Computed values

We ran TPSS on TaNbV2O10 (Pm) and found that its computed lowest direct bandgap is 1.488 eV.

When Al1 Ga5 P6 (Cm, #8) (+1% equibiaxial strain in (100)) is calculated with HSE06@PBE, the computed lowest direct bandgap is 2.310 eV.

When As1 Cu1 S2 (P3m1, #156) is calculated with GGA-PBE, the computed lowest direct bandgap is 0.700 eV.

We ran DFT-LDA on Al1 As4 Ga2 In1 (Cm, #8) (+0.75% [001] uniaxial strain) and found that its computed lowest direct bandgap is 0.445 eV.

When TaSbO5 (P2/m) is calculated with DFT-LDA, the computed lowest direct bandgap is 1.539 eV.

We ran GW (G0W0@PBE) on ilmenite-type LiAsO3 (-1.6% equibiaxial strain in (0001)) and found that its computed lowest direct bandgap is 6.761 eV.

We ran HSE06@PBE on Ag2 Hf1 O6 W1 (C2, #5) and found that its computed lowest direct bandgap is 2.909 eV.

We ran r²SCAN on ordered Cd0.2Zn0.8Se (I-4m2, #119) (+2.4% equibiaxial strain in (001)) and found that its computed lowest direct bandgap is 1.356 eV. Measurements on Cd0.2Zn0.8Se (alloy, zincblende, F-43m) find a band gap of 2.37 eV (film, 300 K, spectroscopic ellipsometry).

When ordered GaSe0.125S0.875 (P3m1, #156) (external pressure of 2 GPa) is calculated with HSE06@PBE, the computed lowest direct bandgap is 2.443 eV.

When ordered ZnS0.875Se0.125 (P3m1, #156) is calculated with HSE06@PBE, the computed lowest direct bandgap is 2.729 eV.

When Cd1 Pb3 S1 Te3 (Pmm2, #25) is calculated with HSE03, the computed lowest direct bandgap is 1.224 eV.

We ran HSE06@PBE on ordered Sn0.125Si0.875 (Cm, #8) and found that its computed lowest direct bandgap is 0.889 eV.

We ran HSE on ordered Mg0.6Zn0.4O (R-3m, #166) and found that its computed lowest direct bandgap is 4.723 eV.

We ran DFT-LDA on Al1 B5 N6 (Cm, #8) (external pressure of 16 GPa) and found that its computed lowest direct bandgap is 5.549 eV.

We ran WC on alpha-Ga2O3 and found that its computed lowest direct bandgap is 2.502 eV. When it is measured, the smallest direct gap is 5.3 eV (α (corundum)).

When F3 In1 (Pm-3m, #221) is calculated with HSEsol, the computed lowest direct bandgap is 6.338 eV. In the lab, F3 In1 (R-3c) shows a band gap of 8.2 eV.

When Al1 Ga1 In2 O6 (Cm, #8) (-0.75% equibiaxial strain in (001)) is calculated with PBE0@PBE, the computed lowest direct bandgap is 4.678 eV.

When Br2 Cl1 Ge3 I6 Rb3 (Cm, #8) (-0.75% equibiaxial strain in (001)) is calculated with HSE06@PBE, the computed lowest direct bandgap is 0.971 eV.

When Ge1 N4 Si1 Zn2 (Pc, #7) (-2% equibiaxial strain in (001)) is calculated with HSE06@PBE, the computed lowest direct bandgap is 4.430 eV.

We ran HSE06@PBE on Hf1 Se6 Sn1 Zr1 (P3m1, #156) and found that its computed lowest direct bandgap is 1.722 eV.

We ran PBE0@PBE on S2 Se4 Sn3 (C2/m, #12) ((100) in-plane biaxial strain of +1.5%, no out-of-plane cell relaxation) and found that its computed lowest direct bandgap is 1.950 eV.

We ran HSE on K1 Li1 O1 S1 (P3m1, #156) and found that its computed lowest direct bandgap is 1.888 eV.

When 2H-CrSe2 ((0001) in-plane biaxial strain of +2%, no out-of-plane cell relaxation) is calculated with rev-vdW-DF2, the computed lowest direct bandgap is 0.651 eV. Experimentally, CrSe2 (1H (trigonal prismatic) monolayer, P63/mmc) has a band gap of 0.75 eV (monolayer, film, nanostructure, scanning tunneling spectroscopy).

When ordered ZnS0.5Te0.5 (P3m1, #156) is calculated with HSE, the computed lowest direct bandgap is 1.268 eV.

When TiGe2O6 (C222) (at 7.5 GPa) is calculated with HSE, the computed lowest direct bandgap is 6.153 eV.

We ran GGA-PBE on Ba2HfS4 (I4/mmm) (-0.75% biaxial strain in the (100) plane) and found that its computed lowest direct bandgap is 0.994 eV.

We ran GGA-PBE on Bi1 Br6 Cs2 Li1 (P4/mmm, #123) and found that its computed lowest direct bandgap is 0.373 eV.

When Au2 S4 Si1 Zn1 (I-42m, #121) (external pressure of 6 GPa) is calculated with HSE06@PBE, the computed lowest direct bandgap is 1.532 eV.

We ran GFN1-xTB (tight binding) on As1 B4 P2 Sb1 (Pmm2, #25) (-1% [001] uniaxial strain) and found that its computed lowest direct bandgap is 1.096 eV.

When Cd1 Ge2 O7 Sn1 (C2, #5) (-1.6% equibiaxial strain in (001)) is calculated with HSE06@PBE, the computed lowest direct bandgap is 3.935 eV.

We ran PBE0@PBE on a two-dimensional crystal of Bi2 Ga2 S3 Se1 Te2 and found that its computed lowest direct bandgap is 1.470 eV.

When Ge1 O4 Zr1 (Cmmm, #65) is calculated with HSE, the computed lowest direct bandgap is 3.082 eV.